First-principles data

According to LDA, V_Mg⁰ (site 1 of 2) in Mg₂SnSiN₄ (space group I4̄) (32 atoms/cell) has an average outward displacement of the defect's nearest neighbors of 0.197 Å and a maximum change in position of a host atom of 0.198 Å.
As measured, AlAs (F-43m) has a band gap of 2.1 eV (zinc blende, photoresponse of surface barrier contact). At the PBE level, AlAs (aluminium arsenide) shows a calculated band gap of 1.44 eV.
At the BLYP level, a sheet of HfZrSeS3 (remark: doubtful: it includes the strain energy of another functional's geometry) shows a mixing energy relative to isostructural HfZrSe₄ and HfZrS₄ sheets of 1.824 meV/atom.
Experiment gives Ti (P63/mmc) a mean surface energy of 1.7 J/m². At the MACE-MPA-0 (machine-learned potential) level, the (101̄0) surface plane of ω-titanium (film 6.6 angstroms in thickness) shows a surface formation energy of 2.33 J/m2.